Simulation summary

[r2SCAN+D4] InAlN₂ (P3m1), with the lattice vectors of GaAlN₂: computed lowest direct bandgap = 1.235 eV [experiment: Al0.5In0.5N (alloy, wurtzite, P63mc): optical gap 2.56 eV (film, sputtered on sapphire, degenerate n-type 10^20-10^21 cm-3, Burstein-Moss shifted)]
[PET-OMat-S (machine-learned potential)] BP (Fm-3m): E − EWZ = 1019 meV atom⁻¹
[PBEsol+U] CdZnS2 (P-4m2): harmonic mean of the directional hole effective masses = 0.340 m0
[GFN1-xTB (tight binding)] Ge (germanium), two-dimensional crystal: density of states N(E) averaged over approximately EF ± 0.2 eV = 0.086 states/eV per atom
[DFT (LDA)] PbSnSSe (Pmm2), under biaxial strain of -0.75% in the (001) plane (remark: without LO-TO splitting): highest-frequency Γ mode without LO–TO splitting = 146 1/cm
[PBE0] anatase HfO2 (I41/amd): computed Eg = 6.92 eV [experiment: HfO2 (monoclinic, P21/c): band gap 5.7 eV]
[HSE06@PBE] SbSI (antimony sulfide iodide) (Pnma), shear strain of +3% between the [010] and [100] directions: computed lowest direct bandgap = 2.318 eV [experiment: unstrained SbSI (paraelectric, Pnma): smallest direct gap 1.88 eV (along c, 298 K, E parallel to c, absorption edge)]
[LAK] Ge₃Sn (P2₁/m): density of states N(E) averaged over approximately EF ± 0.2 eV = 0.054 states/eV per atom
[DFT-PBE] Ru2Ni2SiGe3 (Pm): E_f = -0.31 eV/atom
[PBE+D3] CeP (Fm-3m): largest local spin magnetic moment μ_spin = 0.395 Bohr magnetons [experiment: ordered moment 0.8 μB (for Ce)]
[DFT-PBE] FeB-type TiSi (Pnma), +1.5% uniaxial strain along [001], other dimensions held: computed Eg = 0.00 eV [experiment: unstrained TiSi (Pnma): band gap 0 eV (metallic, no gap)]
[DFT-PBEsol] ferroelectric LN, at a pressure of 3 GPa: unit-cell parameter a = 5.088 angstrom, c = 13.73 angstrom, density ρ = 4.783 g/cm3, mean NN distance = 1.908 angstrom, distance from lithium to the closest atom in its first coordination shell = 2.012 angstrom, longest Li–neighbour distance in the first coordination sphere = 2.219 angstrom [experiment: LiNbO3 (R3c) at ambient pressure: a = 5.151, c = 13.874 Å (293 K, diffraction); LiNbO3 (trigonal 3m, R3c) at ambient pressure: density 4.64 g/cm³ (single crystal)]
[HSEsol] Mo₂SSeTe₂ (P3m1) (remark: doubtful): computed lowest direct bandgap = 0.577 eV
[DFT-PBE] cubic potassium trifluorozincate, with the lattice vectors of KNiF₃: computed Eg = 4.26 eV
[PBE+D3(BJ)] MoVS₂Te₂ (P3m1), +1.5% axial strain along [11̄00] at fixed cross-section: density of states N(E) averaged over approximately EF ± 0.2 eV = 0.302 states/eV per atom, spin polarization P close to the Fermi level = -58.01 %, largest local spin magnetic moment μ_spin = 0.601 Bohr magnetons, strain energy = 2.263 meV atom⁻¹, uniaxial stress (tension positive) = 2.246 GPa
[DFT-PBEsol] SnGe6Si (P3m1), +1.5% uniaxial strain along [0001]: unit-cell parameter a = 4.049 angstrom, c = 13.54 angstrom, density ρ = 5.032 g/cm3, mean NN distance = 2.480 angstrom, distance from germanium to the closest atom in its first coordination shell = 2.457 angstrom, longest Ge–neighbour distance in the first coordination sphere = 2.573 angstrom
[DFT-r2SCAN] B82 Ni₂In, at a pressure of 2 GPa: density of states N(E) averaged over approximately EF ± 0.2 eV = 0.642 states/eV per atom
[PET-OMAD-S (machine-learned potential)] In₂AlSbAs₂ (P3m1): K0 = 51 GPa
[SevenNet-l3i5 (machine-learned potential)] InScZnO₄ (R3m): shear modulus (VRH average) = 50.38 GPa, isotropic Young's modulus in the Voigt–Reuss–Hill (VRH) scheme = 134.9 GPa, c11 = 222.3 GPa, c12 = 132.9 GPa, c13 = 86.11 GPa, c33 = 209.4 GPa
[DFT-PBEsol] Rb₂K₃Cl₅ (C2/m), under biaxial strain of -1.2% in the (010) plane (remark: doubtful): harmonic mean of the directional hole effective masses = 1.290 m0
[DFT-HSE06] SbI₃ (antimony(III) iodide) (P3̄1m): computed Eg = 2.29 eV [experiment: SbI3 (R-3): band gap 2.3 eV]
[PBE+U+D3] CsLiO (Cmcm): lowest Γ-point phonon frequency excluding acoustic modes (imaginary reported as negative) = 55.17 1/cm
[DFT-PBE] ideal β-cristobalite silicon dioxide, -1.2% uniaxial strain parallel to [111]: strain energy = 1.715 meV atom⁻¹, uniaxial stress (tension positive) = -2.458 GPa
[PBEsol+D3] willemite-II trisilicon tetranitride: volume per atom = 9.6 Å³ per atom [experiment: Si3N4 (P63/m): volume 10.39 Å³/atom (150 K, diffraction)]